First-principles data

According to GGA-PBEsol, monoclinic HfTi<sub>3</sub>O<sub>8</sub> (C2/m, monoclinic) (+1.6% strain applied along the [001] axis) has a hole effective mass m<sub>h</sub>* harmonically averaged over directions of 3.637 m0.

According to PBE+D3(BJ), rhombohedral Zn<sub>3</sub>InGaO<sub>6</sub> (R3m, rhombohedral) (+1.5% strain applied along the [0001] axis) has a hole effective mass m<sub>h</sub>* harmonically averaged over directions of 0.876 m0.

At the MACE-MPA-0 (machine-learned potential) level, tetragonal Li<sub>2</sub>ZnNb<sub>2</sub>O<sub>7</sub> (I4/mmm, tetragonal) shows an average volume per atom of 12 Å3/atom.

According to GGA-PBEsol, monoclinic In<sub>2</sub>Ga<sub>2</sub>AlAs<sub>5</sub> (C2, monoclinic) has a theoretical band gap E<sub>g</sub> of 0.3 eV.

At the r²SCAN+D3(BJ) level, monoclinic WMoS<sub>4</sub> (Cm, monoclinic) (under biaxial strain of -2.4% in the (100) plane) shows a longest Mo–X distance (X = first-shell neighbor) of 2.391 Å and a lattice strain perpendicular to the (100) planes of 1.280 %.

At the MACE-MPA-0 (machine-learned potential) level, tetragonal NiCuAl<sub>2</sub> (P4mm, tetragonal) (remark: without LO-TO splitting) shows a highest-frequency Γ mode without LO–TO splitting of 328 cm^-1.

At the B3PW91 level, orthorhombic Ga<sub>4</sub>P<sub>3</sub>Sb (Amm2, orthorhombic) shows a theoretical smallest direct gap of 1.144 eV.

According to MACE-MPA-0 (machine-learned potential), hexagonal Ti<sub>4</sub>AlC<sub>2</sub>As (P-6m2, hexagonal) has an elastic constant C<sub>44</sub> of 105.5 GPa, a Poisson's ratio from the Hill-averaged bulk and shear moduli of 0.256, an isotropic aggregate V<sub>P</sub> of 7.460 km/s, a v<sub>t</sub> (polycrystal) of 4.273 km/s and a Debye temperature (elastic) of 593.2 K.

According to GGA-PBEsol, TlVC2 (R3m) has a hole effective mass m<sub>h</sub>* harmonically averaged over directions of 0.586 m0.

According to GGA-PBEsol, FeCoNi (P2/m) (+1.6% uniaxial strain along [001], other dimensions held) has a magnetic moment per atom of 1.7 μ_B/atom. Experiment gives unstrained Fe0.3333Co0.3333Ni0.3333 (alloy, Fm-3m) a saturation moment per atom of 1.7 μB (5 K, SQUID magnetometry).

At the DFT-LDA level, a two-dimensional structure of TaSe<sub>2</sub> shows a formation energy from the elements of -0.8 eV/atom.

According to GGA-PBE, tetragonal Ni<sub>2</sub>PtPd (P4/mmm, tetragonal) has a free-carrier plasma energy in the c direction of 5.858 eV, a product of resistivity and electron mean free path, averaged over directions of 5.674 10⁻¹⁶ Ω m², a ρ<sub>0λ</sub> within the basal plane of 5.276 10⁻¹⁶ Ω m² and a ρ<sub>0λ</sub> along c of 6.684 10⁻¹⁶ Ω m².

At the GGA-PBE level, orthorhombic HfSiO<sub>4</sub> (Ima2, orthorhombic) (+0.5% strain applied along the [100] axis) shows an average volume per atom of 26 Å3/atom. In the lab, unstrained HfSiO4 (I41/amd) shows a volume of 10.73 Å³/atom (diffraction).

At the PBE+D3(BJ) level, P-AuBr (-1.5% strain applied along the [100] axis) (remark: without LO-TO splitting) shows a highest-frequency Γ mode without LO–TO splitting of 239 cm^-1.

According to r²SCAN+rVV10, monoclinic Ge<sub>4</sub>SSe<sub>2</sub>Te (Pm, monoclinic) (Pm configuration, 44% heteroatomic pairs) has a theoretical band gap E<sub>g</sub> of 0.8 eV.

At the PET-OMat-S (machine-learned potential) level, monoclinic HfZr<sub>3</sub>N<sub>4</sub> (C2/m, monoclinic) (ε = +2.4% along [100], all other strain components zero) shows a strain-induced change in total energy of 8.298 meV per atom and a uniaxial stress (tension positive) of 9.029 GPa.